Task: estimate the r2SCAN meta-GGA result for CaPtSn (Pnma).
Answer: average volume per atom 22.4 Å³ per atom

Q: What does r²SCAN+rVV10 give for TlAuSe (Pmma)?
A: The shear modulus is 7 GPa and the Young's modulus (Y) is 19 GPa.

Task: estimate the r²SCAN+U result for Ba₂CrO₄ (C2/m) (remark: the magnetic order is undecided).
Answer: magnetic moment per atom 0.00 μB per atom

Q: What does r²SCAN+U+rVV10 give for MnNbCl6 (P2/m)?
A: The formation energy is -1.52 eV per atom.

Task: estimate the r²SCAN+U result for Ca₂CrVO₆ (P2₁).
Answer: maximum local magnetic moment 2.33 μB and J_s 0.00 T

Q: What does r²SCAN+rVV10 give for Hf2OsBr2 (I4/mmm)?
A: The formation energy is -0.80 eV per atom.

Task: estimate the r²SCAN+rVV10 result for BaCoN (P63/mmc).
Answer: density ρ 4.90 g/cm³, signed distance to the hull of all other phases (positive above) 19 meV per atom and cohesion energy 4.55 eV per atom

Task: estimate the r²SCAN+U result for VO (Cmcm).
Answer: density ρ 5.56 g/cm³ and signed distance to the hull of all other phases (positive above) 36 meV per atom
Experimentally, VO (Fm-3m) has a density of 5.76 g/cm³ (288 to 298 K).

Q: What does r2SCAN meta-GGA give for IrZnAl₂ (P4₂/mnm)?
A: The average volume per atom is 17.2 Å³ per atom.

Task: estimate the r²SCAN+U result for VF₂ (Pa3̄) (remark: the magnetic order is undecided).
Answer: magnetic moment per atom 1.00 μB per atom

Task: estimate the spin-polarised G₀W₀@HSE06 result for Mn₂OF₃ (Imma).
Answer: height of the lowest empty d state above the conduction band bottom from one-shot GW on top of HSE06 0.00 eV

Task: estimate the r2SCAN meta-GGA result for Y₂NiAl₄Ge₂ (I4/mmm).
Answer: magnetic moment per atom 0.00 μB per atom

Q: What does r2SCAN meta-GGA give for Th₂AsON (Pmmn)?
A: The formation energy is -2.53 eV per atom.

Task: estimate the r2SCAN meta-GGA result for EuNiGa2 (Cmcm).
Answer: formation energy -0.55 eV per atom

Q: What does r2SCAN meta-GGA give for MnRhBi (F4̄3m)?
A: The magnetic moment per atom is 0.00 μB per atom.

Task: estimate the HSE06 hybrid DFT result for CsLuO2 (R-3m).
Answer: calculated direct band gap 4.10 eV

Q: What does r2SCAN meta-GGA give for Na2CdSbS4 (P2)?
A: The calculated direct band gap is 1.19 eV.

Q: What does GGA-PBE give for ThSiS (P4/nmm)?
A: The formation energy is -1.34 eV per atom.

Task: estimate the r2SCAN meta-GGA result for CrWN₂ (P6̄m2) (spin-unpolarized).
Answer: calculated band gap 0.00 eV

Task: estimate the GGA-PBE result for Pu₂RuAg (P4/mmm).
Answer: average volume per atom 21.7 Å³ per atom

Q: What does r²SCAN+U, with Eu²⁺ and U = 5 eV give for EuSO₄ (P2₁/m)?
A: The bottom of the unoccupied 4f states (r2SCAN+U) is 13.3 eV and the uppermost filled 4f level position calculated with r2SCAN + Hubbard U is 2.3 eV.

Task: estimate the r²SCAN+rVV10 result for AgGaSe₂ (P3₂21).
Answer: average volume per atom 23.6 Å³ per atom
Experimentally, AgGaSe2 (I-42d) has a volume of 24.26 Å³/atom (diffraction).

Task: estimate the r²SCAN+rVV10 result for SnGeTe₂ (R3̄m).
Answer: magnetic moment per atom 0.00 μB per atom

Q: What does r2SCAN meta-GGA give for CsCl-type LaHg (Pm3̄m) (spin-unpolarized)?
A: The average volume per atom is 29.6 Å³ per atom.
As measured, LaHg (Pm-3m) has a volume of 28.25 Å³/atom (diffraction).

Q: What does r2SCAN meta-GGA give for KAlP₂S₆ (P312)?
A: The average volume per atom is 24.8 Å³ per atom.

Q: What does GGA-PBE give for LiAuS (P4₂/ncm)?
A: The density ρ is 6.79 g/cm³ and the cohesion energy is 3.29 eV per atom.

Q: What does GGA-PBE give for RaCl₂ (P3̄m1)?
A: The calculated band gap is 4.86 eV.

Q: What does r2SCAN meta-GGA give for LuMoO4(OH) (C2/c)?
A: The average volume per atom is 16.7 Å³ per atom.

Task: estimate the DD-RSH-CAM result for α-LiAlH4 (P21/c).
Answer: calculated band gap 7.55 eV

Q: What does r2SCAN meta-GGA give for HfZr₅Rh₃ (Fmmm)?
A: The formation energy is -0.58 eV per atom.

Task: estimate the GGA-PBE result for NaClO₄ (I4̄).
Answer: average volume per atom 19.4 Å³ per atom
In the lab, NaClO4 (Cmcm) shows a volume of 13.58 Å³/atom (diffraction).

Task: estimate the r2SCAN meta-GGA result for NiB₂ (P6/mmm).
Answer: density ρ 5.66 g/cm³ and cohesion energy 5.53 eV per atom